Simulation summary

crystal	symmetry	case	measured	theory	remark	result
rhombohedral Pd₅Pt₃(112̄0)	R3̄m, no. 166	-	-	DFT (r2SCAN)	-	workfunction 5.0 eV
tetragonal Lu₂Ag₂Sn(221)	P4/mbm, no. 127	-	-	DFT (r2SCAN)	-	workfunction 3.6 eV
orthorhombic SrCuScTe₃(011)	Cmcm, no. 63	-	-	DFT (r2SCAN)	-	surface energy γ 0.3 J m⁻²
tetragonal Fe₅Co₄	I4/mmm, no. 139	-	-	DFT (r2SCAN)	-	magnetization M 2.4 μ_B/atom
tetragonal CsPb₂I₅(211)	I4/mcm, no. 140	-	-	r2SCAN+rVV10	-	surface energy γ 0.3 J m⁻²
cubic NpRh₃	Pm3̄m, no. 221	-	-	DFT (r2SCAN)	-	magnetization M 0.0 μ_B/atom
cubic La₄Mg₃In	Im3̄m, no. 229	-	-	DFT (r2SCAN)	-	shear modulus of elasticity 22 GPa; Young's modulus 55 GPa
cubic niobium-tin(110)	-	-	-	r2SCAN+rVV10	-	surface energy γ 2.4 J m⁻²
BiPd2SbS2	P21	-	-	HSE06 with spin-orbit coupling	-	HSE06 band gap reduction due to spin-orbit coupling 0.00 eV
orthorhombic Ta₆Nb₅Rh	Immm, no. 71	-	-	DFT (r2SCAN)	-	enthalpy of formation -0.1 eV/atom
tetragonal MnIr₄	I4/m, no. 87	ion: Ir, by: vacancy, directions: 1	-	a learned potential (on structures that it relaxed and DFT didn't)	-	Em(V_Ir) along the lowest-barrier path (MLIP) 2.24 eV
Mg5Hf3	P-6m2	-	-	r2SCAN+rVV10	-	mass density 6.11 g cm⁻³; energy relative to the most stable decomposition products 26 meV atom⁻¹; cohesive energy of the solid 3.62 eV/atom; total DOS at the Fermi energy 0.47 per eV per atom
orthorhombic CuPSe	Pnma, no. 62	-	-	DFT (PBEsol)	-	mass density 5.07 g cm⁻³; energy relative to the most stable decomposition products 6 meV atom⁻¹; total DOS at the Fermi energy 0.24 per eV per atom
orthorhombic Cu₃Se₂S	Cmcm, no. 63	-	-	DFT (r2SCAN)	-	enthalpy of formation -0.2 eV/atom
monoclinic SbTeSe₃	P2₁/m, no. 11	-	-	optB86b-vdW	-	enthalpy of formation 0.0 eV/atom
pyrochlore erbium stannate	-	-	bulk modulus 193 GPa (polycrystal, ultrasonic resonance)	DFT (r2SCAN)	-	bulk modulus B 193 GPa
monoclinic In₇CrV₈O₃₂	C2/m, no. 12	-	-	DFT (r2SCAN)	-	shear modulus of elasticity 47 GPa; Young's modulus 121 GPa
monoclinic Mg₃₂Rh₃₁PbSi₃₂	Cm, no. 8	-	-	DFT (PBEsol)	-	enthalpy of formation -0.7 eV/atom
orthorhombic lanthanum scandate	-	-	-	r2SCAN+rVV10	-	shear modulus of elasticity 88 GPa; Young's modulus 225 GPa
monoclinic Bi₆TiO₈(PO₄)₂	C2, no. 5	-	-	hybrid DFT (HSE06)	-	calculated lowest direct bandgap 4.06 eV
tetragonal Mg₈Zn₇PbSi₁₆As₃₂	I4̄, no. 82	non-spin-polarized	-	r2SCANh	-	calculated bandgap energy 0.9 eV
Mg2SnSiAs4	I-4	-	-	a search for surface states (r2SCAN+rVV10)	may differ on a face or cut of like energy	calculated extent of unoccupied surface states into the band gap 0.56 eV; calculated extent of occupied surface states into the band gap 0.00 eV; calculated total extent of surface states into the band gap 0.56 eV
orthorhombic V₂FeGe	Ama2, no. 40	-	-	DFT (r2SCAN)	-	maximum local moment m_max 2.12 Bohr magnetons; magnetization 0.00 T; absolute spin polarisation at the Fermi level 0.00 %; energy by which FM order is favored over the best competing order -36 meV per magnetic atom
rhombohedral GaAlAsP	R3m, no. 160	-	-	DFT (r2SCAN)	-	Young's modulus 125 GPa
ZrCuAl2	P4/mmm	(111) surface	-	DFT (r2SCAN)	-	surface energy γ 1.9 J m⁻²
trigonal Cr₂UO₆(101̄1)	P3̄1m, no. 162	-	-	the study of adsorption in HSE06 (starting from r2SCAN's structures)	-	E_ads(H) from HSE06 -1.07 eV; adsorption energy E_ads of CH₃ calculated with the HSE06 hybrid functional -0.66 eV; HSE06 adsorption energy of H relative to that of CH₃ -0.41 eV
α-SrSiO3	C2/c	-	density 3.65 g/cm³ (monoclinic)	r2SCAN0	-	calculated lowest direct bandgap 7.60 eV; mass density 3.69 g cm⁻³; energy relative to the most stable decomposition products -59 meV atom⁻¹
orthorhombic La₂Cu₅Ga₃(021)	Ibam, no. 72	-	-	DFT (r2SCAN)	-	workfunction 3.8 eV
BiMnVO5	P-1	neutral O vacancy	-	DFT (r2SCAN)	-	net magnetic moment of the vacancy supercell relative to the pristine supercell 0.00 Bohr magnetons
monoclinic Hg₂₄Zn₇PdSe₃₂	C2, no. 5	-	-	DFT (r2SCAN)	-	magnetization M 0.0 μ_B/atom
triclinic DyMoO₄Br	P1̄, no. 2	-	-	hybrid DFT (HSE06)	4f levels left out	calculated lowest direct bandgap 3.49 eV
cubic LiMgPdAl	F4̄3m, no. 216	-	-	DFT (r2SCAN)	-	magnetization M 0.0 μ_B/atom